* In2AlP2As [Cm]: r²SCAN electron band mass 0.11 m_0
* Ta4Nb3W [P4/mmm, No. 123]: r2SCAN-L density of states within about 0.2 eV of the Fermi energy 1.293 states/eV per atom
* AcInOSe2 [P4/nmm]: RS-DDH theoretical band gap 2.01 eV
* Ta2GaCl6 [C2/m, No. 12], (001) biaxial strain, ε = -1.5%: r2SCAN+rVV10 a 12.58 Å, lattice parameter b 3.271 Å, lattice parameter c 10.61 Å, ρ 5.275 g/cm^3, mean nearest-neighbour distance 2.551 Å, shortest Cl–neighbor distance in the first coordination shell 2.485 Å
* MnNi2Ga [P4/mmm]: PET-OMat-S (machine-learned potential) (remark: not the ground state) mean atomic volume 12.2 A^3/atom
* MgLi2SnSe4 [I-4, No. 82]: HSE theoretical smallest valence-to-conduction band gap at the same k-point 2.819 eV, reciprocal of the direction-averaged inverse hole effective mass 0.603 m_0; vs observed: MgLi2SnSe4 (orthorhombic diamond-like, Pmn21): band gap 2.62 eV (powder, 300 K, UV-vis-NIR diffuse reflectance)
* TiAlMo12 [P2/m, No. 10], P = 12 GPa: PET-OMAD-S (machine-learned potential) mean atomic volume 14.5 A^3/atom
* Ni3Sn [P63/mmc]: GGA-PBEsol ρ 9.851 g/cm^3, mean nearest-neighbour distance 2.532 Å, a 5.231 Å, lattice parameter c 4.194 Å, mean distance between the tin site and the 12 closest atoms 2.619 Å; vs observed: a = 5.296 Å (Mg3Cd type, LT, annealed at 700 °C, in Ni-P-Sn multiphase sample, XRD)
* Mg2CrTaN4 [P2/m, No. 10], ε_[100] = -0.75%, uniaxial: SevenNet-0 (machine-learned potential) strain-induced change in total energy 0.455 meV per atom, σ (uniaxial, tension positive) -1.846 GPa
* Cd4Cu2S5O [C2/m]: GGA-PBEsol shortest S–neighbor distance in the first coordination shell 2.270 Å, longest S bond length in the first coordination shell 2.294 Å
* ZnGa2S2TeSe [P1]: rMS-RPBEl theoretical smallest valence-to-conduction band gap at the same k-point 1.835 eV
* Co2NiSn [P4/mmm, No. 123]: r²SCAN formation energy 0.09 eV atom⁻¹
* InB3N3P [Amm2, No. 38]: HSE density of states within about 0.2 eV of the Fermi energy 0.223 states/eV per atom
* SnGe2STe2 [P-3m1, No. 164], P = 1 GPa: r²SCAN volume strain εV -1.795 %
* RuIrCu2Al2 [Fmm2, No. 42]: r2SCAN-L formation energy -0.09 eV atom⁻¹
* PbGeSi4N8 [I-4, No. 82], sheared by +4.5% between the [100] and [001] axes: r²SCAN (remark: doubtful) reciprocal of the direction-averaged inverse hole effective mass 1.410 m_0